Q: What does DD-r²SCANH give for S substituting for I in Cs5Br3I2 (space group C2/m) (1 in 6)?
A: The calculated energy gap between occupied and unoccupied states is 4.427 eV, the total spin magnetic moment of the cell is 1 μ_B and the max. atomic spin moment m_s is 0.513 μ_B.

Q: What does PBEsol give for ordered RbAlSe1.5S0.5 (space group #1)?
A: The modulus of rigidity (Hill average) is 7.93 GPa, the Young's modulus E in the Hill approximation is 20.43 GPa, the Poisson's ratio (Voigt–Reuss–Hill average) is 0.288, the speed of sound (longitudinal, polycrystalline) is 2.794 km/s, the polycrystalline transverse sound velocity is 1.525 km/s and the θ_D^el is 162.8 K.

Task: estimate the PBEsol result for germanium incorporated on the aluminum sublattice in intermetallic PtCu2Al (space group #119) (1 of 8 replaced).
Answer: substitution energy 1.1 eV

Task: estimate the r2SCAN result for intermetallic SrCa2LaNi8 (space group #160).
Answer: formation energy per atom -0.1 eV atom⁻¹

Q: What does PBEsol give for intermetallic VFe2Pt2 (space group #12) (remark: doubtful; without LO-TO splitting)?
A: The top zone-centre optical mode is 251 cm^-1.

Task: estimate the PBEsol result for a neutral Al vacancy (site 2 of 2) in Y4Al2O9 (space group P21/c) (60-atom cell, from the pure elements).
Answer: energy of formation 12.0 eV

Q: What does HSE06@PBE give for a free-standing 2D crystal of AgP2BiSe6 (space group #148) (2-layer stack)?
A: The calculated minimum direct band gap is 2.442 eV.
When AgP2BiSe6 (R-3) is measured, the smallest direct gap is 1.67 eV (at 20 K, by thermoreflectance, on a thin flake).

Task: estimate the r2SCAN result for the (110) surface plane of Heusler Pd2MgSb (11.4 Å thick).
Answer: density of states within about 0.2 eV of the Fermi energy 0.358 states/eV per atom

Q: What does PBEsol give for bromine incorporated on the tellurium sublattice in palladium telluride Pd2Te3 (space group #167) (1 of 18 replaced)?
A: The density of states within about 0.4 eV of the Fermi energy is 0.524 states/eV per atom.

Q: What does HSE06 give for a (111) film of Cs2ThI6 (about 14 Å thick (on the ordered crystal's own axes))?
A: The calculated E_gap is 4.0 eV.

Q: What does PBEsol give for neutral antisite bismuth on the palladium sublattice in palladium bismuth oxide Pd6BiO8 (space group #225) (simulation box of 30 atoms)?
A: The density of states within about 0.4 eV of the Fermi energy is 0.250 states/eV per atom.

Q: What does LDA give for tungsten incorporated on the vanadium sublattice in scheelite-type VYO4 (space group #88) (1 of 4 replaced)?
A: The total spin magnetic moment of the cell is 1 μ_B and the max. atomic spin moment m_s is 0.338 μ_B.

Task: estimate the HISS result for the (010) surface plane of intermetallic RuNi5 (space group #59) (15.0 Å thick).
Answer: density of states within about 0.2 eV of the Fermi energy 0.255 states/eV per atom, spin polarization near the Fermi level -32.84 % and max. atomic spin moment m_s 1.974 μ_B

Q: What does r²SCAN-L give for tetragonal Mo5Si3?
A: The density of states within about 0.4 eV of the Fermi energy is 0.660 states/eV per atom.

Task: estimate the rVV10 result for TiSTe (space group #10).
Answer: atomic volume 24 A^3/atom

Task: estimate the PBEsol result for the (100) surface plane of Fe2YBSi (space group #107) (7.4 Å thick).
Answer: surface energy 2.4 J/m2

Task: estimate the HSE06 result for the (11-20) surface plane of potassium scandium oxide KScO2 (space group #194) (6.4 Å thick).
Answer: mean nearest-neighbor separation 2.140 angstrom, film thickness measured between the outermost atomic centers 6.235 angstrom and minimum atomic pair distance r_min 1.955 angstrom

Task: estimate the PBEsol result for V2NiAu (space group P4/mmm).
Answer: density of states within about 0.4 eV of the Fermi energy 1.033 states/eV per atom

Task: estimate the PBEsol result for gold incorporated on the silver sublattice in intermetallic AgCu7 (space group #65) (1 of 4 replaced).
Answer: substitution energy -0.5 eV

Q: What does HSE06 give for the tin sulfide Sn2S3 (space group #11) (remark: doubtful: it includes the strain energy of another functional's geometry)?
A: The formation energy per atom is -0.4 eV atom⁻¹.
Experimentally, Sn2S3 (Pnma) has a formation enthalpy of -254 kJ/mol (at 298 K, by Knudsen effusion).

Task: estimate the PBEsol result for the (100) surface plane of calcium aluminum silicide CaAlSi (space group #109) (8.4 Å thick).
Answer: calculated E_gap 0.0 eV
In experiments on bulk CaAlSi (P-6m2), the band gap is 0 eV (a metal, no gap).

Task: estimate the HSE06 result for CuAg2AsSe4 (space group #5).
Answer: calculated E_gap 0.5 eV

Q: What does HSE03 give for Si substituting for P in a sheet of MgPSe3 (12.5% Si)?
A: The calculated maximum bandgap in the neighbourhood of the Fermi energy is 2.678 eV and the max. atomic spin moment m_s is 0.111 μ_B.

Q: What does PET-OMat-S+D3(BJ) (machine-learned potential) give for As substituting for Se in CdHg3SeTe3 (space group R3m) (1 in 4)?
A: The substitution energy is 1.1 eV.

Task: estimate the HSE06 result for the (110) surface plane of intermetallic CrAu8 (space group #139) (12.2 Å thick) (remark: doubtful: it includes the strain energy of another functional's geometry).
Answer: surface energy 0.9 J/m2

Q: What does PBEsol give for a (110)-oriented slab of tantalum sulfide Ta2S3 (approximately 11 Å thick, with Mo on the outermost Ta sites)?
A: The mean nearest-neighbor separation is 2.369 angstrom, the distance between the outermost atomic planes is 10.46 angstrom and the distance from a substituent to the closest unsubstituted atom of the slab is 2.216 angstrom.

Q: What does r2SCAN give for Co3CSn (space group #166)?
A: The calculated E_gap is 0.0 eV.

Task: estimate the r2SCAN result for a (11-20)-oriented slab of intermetallic HfAgZn (approximately 9 Å thick, with Au on the outermost Ag sites).
Answer: E_vac − E_F 4.7 eV

Q: What does r2SCAN give for the neutral fluorine vacancy in manganese tin fluoride Mn2SnF6 (space group #162) (simulation box of 27 atoms)?
A: The total spin magnetic moment of the cell is 29 μ_B and the max. atomic spin moment m_s is 4.394 μ_B.

Task: estimate the r2SCAN result for the (110) surface plane of intermetallic Sc4PdIn3 (space group #123) (4.6 Å thick).
Answer: surface energy 1.1 J/m2

Task: estimate the PBEsol result for the (110) surface of MgCo3Al2 (space group P4/mmm) (6.1 Å film).
Answer: net magnetization 0.3 μB/atom

Task: estimate the PBEsol result for a (010) film of CaAuZn2 (about 10 Å thick (on the ordered crystal's own axes), with Mg for the outermost Ca).
Answer: E_vac − E_F 3.8 eV